At the GGA-PBEsol level, pyrite-type SiO2 [Pa-3] shows an atomic volume of 7.4 Å3/atom. In experiments on SiO2 (P3221), the volume is 12.56 Å³/atom (298 K, diffraction).
According to mBEEF, Zn$_{3}$CoLa [No. 221] (pressurized to 15 GPa) has a N(E) within ~0.2 eV of E$_{F}$ of 0.561 states/eV per atom, a spin polarization near E$_{F}$ of 8.77 % and a maximum spin magnetic moment on a single atom of 0.504 μB.
At the MACE-MPA-0 (machine-learned potential) level, MnCu$_{2}$SiSe$_{4}$ [No. 121] shows a C$_{44}$ of 24.88 GPa, an isotropic Poisson ratio (VRH) of 0.356, a speed of sound (longitudinal, polycrystalline) of 4.139 km/s, a shear sound speed (polycrystalline) of 1.959 km/s and an elastic Debye temperature θ$_{D}$ of 233.9 K.
At the LDA+SOC level, W$_{5}$Ta$_{3}$ [No. 155] shows a N(E) within ~0.2 eV of E$_{F}$ of 0.791 states/eV per atom.